DFT results

The (110) surface of CuAl2O4 (P4122) was studied in r2SCAN+U, where its ionization potential (IP) equals 6.10 eV.
Within r2SCAN+rVV10, CdZn2BeS4 (I-42m) is found to have a magnetization M of 0.00 μB per atom.
Within r²SCAN, the (101) copper(II) metavanadate surface (C2/c) is found to have an ionization potential (IP) of 8.09 eV.
Within r²SCAN, the (111) surface of VNi20Al2B6 (Fm-3m) is found to have a r2SCAN-calculated energy of nondissociative adsorption of H2O of -0.73 eV.
Within PBEsol, Ga5Al3TiO14 (P1) is found to have an average volume per atom of 9.4 Å³/atom.
Within r²SCAN, the (102) Mg12Ni5Ti2O21 surface (C2) is found to have a specific surface energy of 1.06 J/m².
anatase-type zirconium oxide was studied in r²SCAN, where its heat of formation equals -3.69 eV per atom. When ZrO2 (phase not stated) is measured, the formation enthalpy is -1097.5 kJ/mol, or -3.7916 eV/atom (298 K).
BaSc2Hf4Se12 (P-31m) was studied in r2SCAN+rVV10, where its modulus of elasticity in shear equals 23 GPa and its Young modulus equals 57 GPa.
Within r²SCAN, the (312) BaRh2P4 surface (I4/mmm) is found to have a specific surface energy of 0.82 J/m².
Ca2CdO3 (C2/m) was studied in r2SCAN+rVV10, where its modulus of elasticity in shear equals 69 GPa and its Young modulus equals 177 GPa.
NaCuAl2Si (I4/mmm) was studied in r²SCAN, where its average volume per atom equals 17.4 Å³/atom.
Within r2SCAN+rVV10, SiS2F12 (R-3) is found to have a self-trapping energy EST of a hole of 1.92 eV, a hole polaron level depth (ε_pol − E_VBM) of 5.09 eV and a self-trapped hole (STH) migration energy of 1.29 eV.
Within r²SCAN, the (22-3) LiSn4Se8 surface (C2/m) is found to have a specific surface energy of 0.25 J/m².
the (310) Mg13Hg4Al12 surface (I-43m) was studied in r²SCAN, where its work function Φ equals 3.78 eV.
Within G₀W₀@r2SCAN, TlHo2(AsO4)3 (Fddd) (remark: 4f levels left out) is found to have a theoretical Eg^G₀W₀ of 4.88 eV.
ScSbS3 (R-3) was studied in r2SCAN+rVV10, where its density ρ equals 3.74 g cm⁻³, its energy above the lowest-energy combination of other phases equals 94 meV atom⁻¹ and its cohesive energy per atom equals 4.40 eV per atom.
Within r²SCAN, perovskite CaNiH3 is found to have an average volume per atom of 8.6 Å³/atom. As measured, CaNiH3 (Pm-3m) has a volume of 8.96 Å³/atom (diffraction).
the (10-1) Ca2ZnGa surface (P2_1/m) was studied in r²SCAN (remark: on (10−1), N next to Ca, H to Ca and Zn), where its dissociative adsorption barrier of gas-phase NH3 (r2SCAN) equals 0.04 eV, its r2SCAN activation energy for dissociation of adsorbed NH3 equals 0.81 eV, its r2SCAN transition-state energy for NH3 dissociation equals 0.04 eV and its r2SCAN final-state (FS) energy of NH3 split into neighbouring adsorbates equals -1.62 eV.
Within r²SCAN, Ta17C9N10 (C2/m) is found to have a density ρ of 13.70 g cm⁻³, an energy above the lowest-energy combination of other phases of 68 meV atom⁻¹, a cohesive energy per atom of 7.94 eV per atom and a DOS(EF) of 0.28 per eV per atom.
Within r²SCAN, the (130) ZnTi6N4 surface (Cmcm) is found to have a specific surface energy of 1.75 J/m².
Within the study of a defect (r2SCAN+rVV10, against HSE06's band edges), P on S's site in ScAlSeS2 (Cmc21) is found to have a formation energy of the defect with the Fermi level at mid-gap, under growth conditions that favour it of 1.57 eV.
Within r2SCAN+rVV10, Sc3Zr7Pt7Au3Pb7Sn3 (R3m) is found to have a density ρ of 11.28 g cm⁻³, an energy above the lowest-energy combination of other phases of 18 meV atom⁻¹ and a cohesive energy per atom of 5.57 eV per atom.
Ge15P8Te3Br (Pm-3n) was studied in r2SCAN+rVV10, where its density ρ equals 5.37 g cm⁻³, its cohesive energy per atom equals 3.67 eV per atom and its DOS(EF) equals 0.344 per eV per atom.
Within r²SCAN, potassium sesquioxide (C2) is found to have a theoretical electronic band gap of 0.00 eV.
the (010) NdAgCl4 surface (P-1) was studied in r2SCAN+rVV10, where its specific surface energy equals 0.24 J/m².
Within r²SCAN, the (101) Ag15CuGa8B8O32 surface (C2) is found to have a specific surface energy of 0.53 J/m².
Within r2SCAN+rVV10, Y7As3Se6 (C2/m) is found to have a heat of formation of -2.02 eV per atom.
Within r²SCAN, the (103) Ti3TaOs5Ge surface (P2_1/m) is found to have a work function Φ of 4.70 eV.
Within r2SCAN+rVV10, the (10-10) Li3Sb(OH)6Cl2 surface (P321) is found to have a specific surface energy of 0.16 J/m².
ScHfTi2N4 (P6_3/mmc) was studied in r²SCAN, where its heat of formation equals -1.97 eV per atom.
Within r²SCAN, the (110) Cs2Ba4CuZn4Si29 surface (I-4) is found to have a specific surface energy of 0.96 J/m².
Sr2Bi2O2Se3 (C2/m) was studied in HSE06, where its theoretical electronic band gap equals 1.69 eV.